With DFT-PBEsol, we obtain for SrCuZnGe2 (I-4m2) a volume of 18.7 Å³ per atom. Calculations on Ru2GeSi (No. 4) with DFT-PBEsol yield a volume of 13.5 Å³ per atom. Calculations on MnPtNiIn (No. 216) (at 4 GPa) with DFT-PBEsol yield a volume of 14.4 Å³ per atom. Calculations on KLaHf2O6 (Amm2) (started as Cm) with DFT-r2SCAN yield a volume of 13.7 Å³ per atom. With DFT-PBEsol, we obtain for defect chalcopyrite HgGa2Se4 (I-4) a volume of 25.5 Å³ per atom. With DFT-r2SCAN, we obtain for WMoRuNi (No. 25) a volume of 13.9 Å³ per atom. With DFT-r2SCAN, we obtain for In5GaTe8 (No. 82) a volume of 33.3 Å³ per atom. With DFT-PBEsol, we obtain for Au3TaTe4 (No. 111) (+1% biaxial strain in the (001) plane) a volume of 27.4 Å³ per atom. Calculations on TlOBr (Pmmn) with PET-OMAD-S+D3(BJ) (machine-learned potential) yield a volume of 21.8 Å³ per atom. Calculations on C7H9N (Fdd2) with PET-OMAD-S+D3(BJ) (machine-learned potential) yield a volume of 8.7 Å³ per atom. Experiment gives it a volume of 9.48 Å³/atom (120 K, diffraction). Calculations on PbTe (lead monotelluride) (No. 194) (started as NiAs type) with PET-MAD-S 1.6 (machine-learned potential) yield a volume of 35.5 Å³ per atom. Measurements on PbTe (Fm-3m) find a volume of 29.18 Å³/atom (diffraction). With DFT-PBEsol, we obtain for CsKLaBiS4 (No. 10) a volume of 29.4 Å³ per atom. With DFT-r2SCAN, we obtain for HfMo2 (No. 227) a volume of 17.9 Å³ per atom. When it is measured, the volume is 17.90 Å³/atom (diffraction). Calculations on TiSe3 (titanium triselenide) (No. 63) (at 1 GPa) with BEEF-vdW yield a volume of 22.6 Å³ per atom. With DFT (LDA), we obtain for chalcopyrite silver aluminum ditelluride a volume of 29.1 Å³ per atom. When it is measured, the volume is 29.31 Å³/atom (diffraction). Calculations on RuCo2GeSi2 (No. 38) with SevenNet-0 (machine-learned potential) yield a volume of 12.0 Å³ per atom. With HISS, we obtain for CuNiO2 (No. 98) a volume of 10.1 Å³ per atom. With DFT-r2SCAN, we obtain for TiNbSi4 (F222) (-3.6% uniaxial strain along [010]) a volume of 13.9 Å³ per atom. Calculations on C3H5N9 (No. 2) (+1% biaxial strain in the (001) plane) with HSE06+D3 yield a volume of 9.9 Å³ per atom. In the lab, unstrained C3H5N9 (P-1) shows a volume of 9.92 Å³/atom (150 K, diffraction). Calculations on Cu2HfSSe2 (No. 12) (-1.2% uniaxial strain along [010]) with DFT-HSE06 yield a volume of 20.3 Å³ per atom. Calculations on B2 TiPt (No. 221) with WC yield a volume of 15.6 Å³ per atom. As measured, it has a volume of 16.26 Å³/atom (diffraction). With DFT-r2SCAN, we obtain for GaVO4 (Cmcm) (-0.75% uniaxial strain along [100]) a volume of 11.5 Å³ per atom. With DFT-r2SCAN, we obtain for Hf2Ti6SiGe3 (No. 5) a volume of 16.8 Å³ per atom. With PET-OMat-S (machine-learned potential), we obtain for TlPS3 (Immm) a volume of 27.8 Å³ per atom. Measurements on it find a volume of 24.65 Å³/atom (diffraction).